Calculated properties

According to DFT-r2SCAN, Cu11ZnGa4 (Pm-3m, No. 221) has an energy of formation of -0.09 eV/atom.
According to DFT-r2SCAN, NiGeAs (Pmn2_1, No. 31) has a density of 7.30 g/cm³, an energy above competing phases of 37 meV/atom, a cohesive energy of 3.99 eV/atom and a states at Fermi level of 0.18 per eV per atom.
At the DFT-r2SCAN level, the (2-1-14) surface plane of Na3Ti14N18 (P-31m, No. 162) shows a work function of 3.12 eV.
According to DFT-r2SCAN, CuGe4Te4 (P-43m, No. 215) has an energy of formation of 0.14 eV/atom.
According to r²SCAN+rVV10, MgAl2S4 (P4122) has a density of 2.66 g/cm³, an energy above competing phases of 27 meV/atom and a cohesive energy of 4.47 eV/atom.
According to DFT-r2SCAN, RuNbO4 (Pbcn, No. 60) has a volume of 11.0 Å³/atom.
At the DFT-r2SCAN level, TiCuSi (I4/mmm, No. 139) shows a shear modulus of 95 GPa and a Young's modulus of 238 GPa.
According to r²SCAN+rVV10, Zr2C (R-3m, No. 166) has a volume of 17.2 Å³/atom.
At the r²SCAN+rVV10 level, Ba2AgO3 (Immm, No. 71) shows an energy of formation of -2.11 eV/atom.
At the DFT-r2SCAN level, TiSiS (P4/nmm, No. 129) shows a net moment of 0.00 μB/atom.
At the the study of doping limits (r²SCAN, against HSE06's band edges) level, Na2MgNb4O8 (P2/m) shows a p-type doping limit above the valence-band top of -0.01 eV and a n-type doping limit below the conduction-band bottom of 1.98 eV.
At the r²SCAN+rVV10 level, Cs3(PF6)Te (P4/mbm, No. 127) shows a net moment of 0.00 μB/atom.
At the DFT-HSE06 level, Zn6PtO8 (Fm-3m, No. 225) shows a computed least direct gap of 2.59 eV, a computed band gap with spin-orbit coupling of 2.42 eV, a density of 7.53 g/cm³ and an energy above competing phases of 102 meV/atom.
At the DFT-r2SCAN level, the (10-11) surface plane of Ca7Nb2O12 (R32, No. 155) (remark: perhaps lowered by a distortion) shows a surface energy of 1.25 J/m2.
At the r²SCAN+rVV10 level, Cs3Li2AlAs2Te (Cmme) shows a volume of 30.4 Å³/atom.
At the DFT-HSE06 level, Ba2HfO4 (I4/mmm) shows a computed least direct gap of 5.07 eV, a computed band gap with spin-orbit coupling of 4.85 eV, a density of 7.36 g/cm³ and an energy above competing phases of -11 meV/atom.
According to r²SCAN+rVV10, LiTlZnO3 (C222_1, No. 20) has a bulk modulus of 83 GPa.
At the RPBE level, the (001) surface plane of Li2Pt4GeSi (P4/mmm, No. 123) shows an adsorption energy of O by RPBE of 0.44 eV, an adsorption energy of CO by RPBE of -0.26 eV and an adsorption energy of O less that of CO by RPBE of 0.70 eV.
At the DFT-r2SCAN level, ScHfN2 (P4/mmm, No. 123) shows a shear modulus of 191 GPa and a Young's modulus of 457 GPa.
At the DFT-r2SCAN level, a neutral v_{Cu} center in CuCd2MnS4 (I-42m, No. 121) shows a change of the net moment by a vacancy of -1 μB.
According to DFT-HSE06, ZrSn2O6 (Pnnm, No. 58) has a computed least direct gap of 3.68 eV, a computed band gap with spin-orbit coupling of 3.69 eV, a density of 6.38 g/cm³ and an energy above competing phases of 23 meV/atom.
At the DFT-r2SCAN level, GdAg8CuHg14Ga8S32 (P-4, No. 81) shows a density of 6.03 g/cm³, an energy above competing phases of 35 meV/atom and a cohesive energy of 2.90 eV/atom.
According to DFT-HSE06, NaLiCuPO4 (P6_2, No. 171) has an energy of formation of -1.94 eV/atom.
According to DFT-r2SCAN, SrLa8Zr7N16 (P1, No. 1) has a Young's modulus of 267 GPa.
According to r²SCAN+rVV10, SnO2 (P-3m1, No. 164) has a volume of 13.2 Å³/atom. In experiments on SnO2 (P42/mnm), the volume is 11.92 Å³/atom (diffraction).
At the DFT-r2SCAN level, AlCr3O6 (R3) shows a density of 4.95 g/cm³ and a cohesive energy of 5.75 eV/atom.
According to DFT-r2SCAN, Cu24Ge7Sb (Imm2, No. 44) has a net moment of 0.00 μB/atom.
According to r²SCAN+rVV10, KBa7Fe4S16 (Pm, No. 6) has a net moment of 0.00 μB/atom.
According to band alignment in G0W0 (on r²SCAN's bands), the (100) surface plane of AlBO3 (C2/c, No. 15) has an ionisation energy by G0W0 at the most stable face of 8.88 eV and an electron affinity by G0W0 at the most stable face of -1.34 eV.
At the r²SCAN+rVV10 level, Mg4CdS5 (I-4, No. 82) shows a density of 2.68 g/cm³, an energy above competing phases of 44 meV/atom and a cohesive energy of 3.86 eV/atom.
According to DFT-PBEsol, Nd2NiIn (Cmcm) has a bulk modulus of 54 GPa.
At the DFT-HSE06 level, CaU2O2Cl10 (P-1, No. 2) shows a computed band gap of 3.18 eV.